Formula, Symmetry, System, Method, Atomic volume [Å³/atom], lab value
V4LuLi3O12, P1, -, PBE+U, 10.0, -
Ge2Si, C2/m, +0.5% biaxial strain in the (001) plane, GFN1-xTB (tight binding), 23.7, -
AuGa2, Fm-3m, -, SCAN, 18.1, volume 18.57 Å³/atom (diffraction)
NbZrPb2O6, P4mm, -, PBEsol, 13.9, -
Al3GaO6, R-3, R-3 order with 12% unlike pairs, PBE, 9.1, -
Sr2TiRuO6, P4/mmm, -3% biaxial strain in the (001) plane, PET-OMat-S (machine-learned potential), 11.9, -
Zn4GeSi3Sb8, P-4, -, MACE-MPA-0+D3(BJ) (machine-learned potential), 27.5, -
AlIrTh, P-62m, -, r2SCAN, 20.6, -
Pb2SSe, P4/nmm, -, r2SCAN, 28.1, -
Ga2TlP3, I-4m2, -, PBE, 23.1, -
InScN2, Cmmm, -, PBEsol, 11.9, -
AgRbO, I4/mmm, -, PBE+D3(BJ), 24.3, volume 23.74 Å³/atom (diffraction)
W2SSe3, P3m1, -, PET-MAD-S 1.6+D3(BJ) (machine-learned potential), 20.0, -
NaCl-type TbN, -, -, PET-OMat-S (machine-learned potential), 15.1, volume 15.01 Å³/atom (diffraction)
TiMgGeO5, Amm2, -1.2% biaxial strain in the (010) plane, rigid-ion Morse (force field), 11.0, -
Ni4CoSi10, R-3m, -, GFN1-xTB (tight binding), 14.6, -
SnHfSi2O8, P2, -, PBE, 11.3, -
TaTiO4, I41md, -, PBE, 11.5, -
AlGaP2, R3m, -, PBEsol, 20.5, -
NbRuN2, I41/amd, -, PBEsol, 10.1, -
cubic MgRbF3, -, -, PBEsol, 13.4, -
Ruddlesden-Popper SnSr2O4, I4/mmm, -, PBEsol, 14.7, -
RhRu, C2, at 12 GPa, r2SCAN, 13.2, -
AgScS2, R3m, -, PET-OMAD-S (machine-learned potential), 20.0, -